At the optB88-vdW level, RhCaSi [P4/nmm, no. 129] (remark: doubtful: it includes the strain energy of another functional's geometry) shows a formation enthalpy of -0.85 eV/atom. At the r2SCAN level, VSc2PO8 [I-4m2, no. 119] (1/1 superlattice) shows a mh* (harmonic average over directions) of 5.194 m0. At the PBEsol level, GaAlS2Te [Imm2, no. 44] (1/1 superlattice) (remark: doubtful: two programs disagree under PBEsol) shows an atomic volume of 25.0 Å³/atom. According to PBEsol, Zr2Hf2C3S [Cmmm, no. 65] (1/1 superlattice) has a density of states within about 0.4 eV of the Fermi energy of 0.267 states/eV per atom. At the HSE06 level, Sn2Mo3V3 [R-3, no. 148] (2/2 superlattice) shows a density of states within about 0.4 eV of the Fermi energy of 0.399 states/eV per atom. According to r2SCAN, MoCrP2 [P-3m1, no. 164] (3/3 superlattice) has a ρ of 6.527 g/cc, a mean nearest-neighbor separation of 2.371 Å, an a-axis length of 3.167 Å, a c-axis lattice parameter of 18.44 Å, a Mo–neighbour distance averaged over the 6 closest atoms of 2.448 Å and a Cr–neighbour distance averaged over the 6 closest atoms of 2.331 Å. According to r2SCAN, NbScO4 [P21212, no. 18] has a mh* (harmonic average over directions) of 1.712 m0. At the PET-OMat-S (machine-learned potential) level, Cu3Au-type SnNi3 shows an atomic volume of 12.9 Å³/atom. In the lab, it shows a volume of 13.03 Å³/atom (diffraction). According to PBEsol, Pb2Cs2AsP [R3m, no. 160] (1/1 superlattice) has a CBM effective mass of 0.38 m0. According to CHGNet 0.3.0 (machine-learned potential), ZrTiO4 [I-4m2] (1 + 1 superlattice) has an atomic volume of 13.3 Å³/atom. At the HSE12s level, Mg4Ru2CuAg [P4/mmm] (1 + 1 superlattice) shows an elastic modulus C33 of 155.1 GPa, an elastic modulus C44 of 71.79 GPa, a ν_VRH of 0.261, a vL (polycrystal) of 5.305 km/s, a speed of sound (shear waves, polycrystal) of 3.017 km/s and a θD^el of 400.8 K. At the r2SCAN level, Hg2Zn3MgS2Se4 [Cm, no. 8] shows an atomic volume of 24.2 Å³/atom.